First-principles data

Compound, Space group, Case, Theory, Result, observed
Hg6SSe5, R3, -, GGA-PBEsol, shear modulus (VRH average) 14.09 GPa; E_Hill 38.74 GPa; elastic stiffness constant C11 71.75 GPa; elastic stiffness constant C12 45.72 GPa; elastic stiffness constant C13 36.95 GPa; elastic stiffness constant C33 82.88 GPa, -
La2Mn3Ir3Ge4 (lanthanum manganese iridium germanide), P2/m, -, MACE-MPA-0 (machine-learned potential), shear modulus (VRH average) 57.28 GPa; E_Hill 146.9 GPa, -
NbWB4 (niobium tungsten boride), P-6m2, -, PET-OMat-S (machine-learned potential), shear modulus (VRH average) 198.3 GPa; E_Hill 484.4 GPa; elastic stiffness constant C11 522.1 GPa; elastic stiffness constant C12 120.6 GPa; elastic stiffness constant C13 192.7 GPa; elastic stiffness constant C33 563.3 GPa, -
Ge2 Ni3 Ru1 Si2, Pm, -, MACE-MPA-0 (machine-learned potential), shear modulus (VRH average) 68.91 GPa; E_Hill 179.8 GPa, -
Al2 O6 Si1 Sn1, R3, -, MACE-MPA-0 (machine-learned potential), shear modulus (VRH average) 61.34 GPa; E_Hill 164.5 GPa; elastic stiffness constant C11 333.2 GPa; elastic stiffness constant C12 142.6 GPa; elastic stiffness constant C13 84.93 GPa; elastic stiffness constant C33 280.2 GPa, -
rock-salt SnS, -, on the lattice of SnSe, DFT-LDA, shear modulus (VRH average) 30.34 GPa; E_Hill 73.52 GPa; elastic stiffness constant C11 105.3 GPa; elastic stiffness constant C12 11.07 GPa; elastic stiffness constant C44 22.44 GPa; ν_VRH 0.211, "SnS (Pnma): shear modulus 23.1 GPa (at room temperature, from the speeds of sound, on a sintered polycrystal); unstrained SnS (Pnma): Young's modulus 39.6 GPa (ultrasonic pulse echo), Poisson's ratio 0.37 (ultrasonic pulse echo)"
Al-Mo-Pt compound AlMoPt2, Pmm2, -, MACE-MPA-0 (machine-learned potential), "shear modulus (VRH average) 82.16 GPa; E_Hill 221.8 GPa; ν_VRH 0.350; isotropic aggregate VP 5.005 km s⁻¹; speed of sound (shear waves, polycrystal) 2.405 km s⁻¹; elastic-constant Debye temperature TD 326.5 K", -
SnSe (tin selenide), Fm-3m, on the lattice of GeSe, GGA-PBE, shear modulus (VRH average) 28.52 GPa; E_Hill 78.53 GPa; elastic stiffness constant C11 262.8 GPa; elastic stiffness constant C12 27.73 GPa; elastic stiffness constant C44 4.51 GPa; ν_VRH 0.377, "unstrained SnSe (Pnma): shear modulus 9.7 GPa (ultrasonic pulse echo), Young's modulus 26.4 GPa (ultrasonic pulse echo); unstrained SnSe (α, Pnma): Poisson's ratio 0.22"
C1 Si1, P-6m2, -, GFN1-xTB (tight binding), shear modulus (VRH average) 121.5 GPa; E_Hill 302.4 GPa; elastic stiffness constant C11 375.6 GPa; elastic stiffness constant C12 113.5 GPa; elastic stiffness constant C13 88.83 GPa; elastic stiffness constant C33 447.2 GPa, "C1 Si1 (6-layer polytype, P63mc): Young's modulus 421 GPa (ceramic, 298 K, densified with 0.5 wt% B4C and 2 wt% C, mostly 6H with some 15R); C1 Si1 (phase not stated): shear modulus 170 GPa (ceramic, sintered plate, average of nine points, ultrasonic pulse-echo)"
Li2 Mg1 O8 P2 Pb1, P-3, -, SevenNet-0 (machine-learned potential), shear modulus (VRH average) 42.60 GPa; E_Hill 109.3 GPa; elastic stiffness constant C11 146.8 GPa; elastic stiffness constant C12 62.21 GPa; elastic stiffness constant C13 52.96 GPa; elastic stiffness constant C33 129.1 GPa, -
Ga2Al2Sb3As, Fmm2, -, PET-OMat-S (machine-learned potential), "shear modulus (VRH average) 30.74 GPa; E_Hill 76.48 GPa; ν_VRH 0.244; Vickers hardness (empirical model) 4.641 GPa; isotropic aggregate VP 4.431 km s⁻¹; speed of sound (shear waves, polycrystal) 2.578 km s⁻¹", -
InAlPSb, Pmm2, -, GGA-PBEsol, shear modulus (VRH average) 29.39 GPa; E_Hill 75.73 GPa, -